DFT results

With LDA (VWN), we obtain for Fe2AgAl3 in P4/mmm a net moment of 0.1 μB/atom.
Calculations on OsCl4 in Cmmm with PBE0 yield a net moment of 0.0 μB/atom.
Calculations on Mn3Sn2 in Pnma with DFT (LDA) yield a net moment of 1.2 μB/atom.
With LDA (VWN), we obtain for L12 PuAl3 a net moment of 0.0 μB/atom.
As measured, CoCr0.25Ga0.75 (alloy) at ambient pressure has a saturation moment per atom of 0.35 μB (0 K, quenched, bulk magnetic measurements). With TASK, we obtain for CrCo4Ga3 in P4/mmm, No. 123 (at 8 GPa) a net moment of 0.5 μB/atom.
Calculations on Ni4CrSe8 in F-43m, No. 216 with DFT-HSE06 (remark: not the ground state) yield a net moment of 0.5 μB/atom.
With DFT (LDA), we obtain for PuIn3 in P4/mmm, No. 123 (remark: not the ground state) a net moment of 0.0 μB/atom.
Experiment gives Lu2V2O7 (Fd-3m) a net moment of 0.176 μB/atom (at 5 K, by magnetisation measurements, on a polycrystal). Calculations on pyrochlore Lu2V2O7 (at 6 GPa) with DFT-r2SCAN yield a net moment of 0.2 μB/atom.
With DFT-r2SCAN, we obtain for SrRuFeO6 in P-31c (-4.5% biaxial strain in the (0001) plane, other dimensions held) a net moment of 0.7 μB/atom.
Calculations on Fe5Co3NiPd in Cm, No. 8 (-0.75% uniaxial strain along [010]) with DFT-PBEsol yield a net moment of 2.0 μB/atom.
With SCAN+rVV10, we obtain for BaSrFe2O6 in P4/mmm (spins up-up-down) (remark: doubtful) a net moment of 0.3 μB/atom.
With r²SCAN+rVV10, we obtain for Nb3VS8 in P-6m2, No. 187 a net moment of 0.3 μB/atom.
Calculations on Ti3Zn5 in Pmmm, No. 47 with MVS yield a net moment of 0.2 μB/atom.
Calculations on NpAs2 in Cmce with DFT-PBEsol yield a net moment of 1.2 μB/atom.
Calculations on AgMnSe2 in R3m, No. 160 with DFT (LDA) (remark: doubtful: it relaxed to a cell whose proportions differ from the given one's by over 8%) yield a net moment of 0.6 μB/atom.
Calculations on HoSCl in Pmmn (-0.75% uniaxial strain along [001]) with HSE06+D3(BJ) yield a net moment of 1.3 μB/atom.